Simulation summary

HSE06@PBE run on Mo2W2SSe7 (No. 156) finished: computed largest energy gap near the Fermi level = 1.248 eV, computed gap between the highest occupied and lowest unoccupied levels = 1.248 eV
DFT (PBE) run on ordered WGe0.5Si1.5(110) surface (No. 99), 6.9 Å film finished: surface formation energy = 2.05 J m⁻²
PBE+D3(BJ) run on AuBr (No. 138) finished: ΔH_f = -0.18 eV atom⁻¹ [measured: formation enthalpy -14 kJ/mol (powder, 298.15 K, evaluated thermochemical table)]
PET-OMat-S (machine-learned potential) run on NiTiSi2(100) surface (No. 31), 5.7 Å film finished: surface formation energy = 1.40 J m⁻²
DFT (r2SCAN) run on ordered Sn0.5Ge0.5S2 (No. 164), P-for-S substitution (PS) (next to 3 Ge), 1 in 16 finished: total spin moment per cell = 0.994 Bohr magnetons, maximum spin magnetic moment on a single atom = 0.280 Bohr magnetons
DFT-LDA run on RuAl2(110) surface (No. 225), 8.2 Å film finished: WF = 4.62 eV
DFT-LDA run on AuCu3-type YIn3 (Pm-3m), (111) surface, 7.9 Å film (remark: doubtful) finished: D(E) averaged from about 0.2 eV below to about 0.2 eV above E_F = 0.641 states/eV per atom
MACE-MPA-0 (machine-learned potential) run on Sn2HfGeO8 (No. 47) finished: average volume per atom = 12.0 Å³ per atom
WC run on alpha-Hf finished: D(E) averaged from about 0.2 eV below to about 0.2 eV above E_F = 0.833 states/eV per atom
PET-OMAD-S (machine-learned potential) run on PdTeSe(11-20) surface (No. 156), 5.9 Å film finished: surface formation energy = 0.69 J m⁻²
r²SCAN+D3(BJ)-ATM run on 3R-WS2 (R3m), sheet, 3 layers (remark: doubtful) finished: conduction band minimum below the vacuum level = 3.98 eV
DFT (PBEsol) run on YCaNa3Se4 (No. 215), neutral antisite Ca on the Y sublattice (CaY), 36-atom cell, from the pure elements (remark: doubtful: it includes the strain energy of another functional's geometry) finished: defect formation energy = 1.55 eV
DFT (PBE) run on TiCs2Ge3O9 (No. 176), neutral vacancy on the Ge sublattice (VGe), 30-atom cell finished: mean outward relaxation of the nearest neighbours around the defect = 0.280 Å, maximum host-atom displacement = 0.744 Å
GW (G0W0 from PBE) run on zinc-blende AlP (No. 216) finished: computed band gap = 2.25 eV [measured: band gap 2.4 eV (300 K)]
DFT (PBE) run on NiSi2 (No. 225) finished: D(E) averaged from about 0.2 eV below to about 0.2 eV above E_F = 0.304 states/eV per atom, mean carrier speed at the Fermi energy = 6.867 10⁵ m/s
DFT (r2SCAN) run on Pd3Ru3Re2 (No. 2), Au-for-Ru substitution (AuRu) (next to 5 Pd, 3 Re and 4 Ru), 1 in 12 (remark: doubtful: it includes the strain energy of another functional's geometry) finished: substitutional energy = 0.34 eV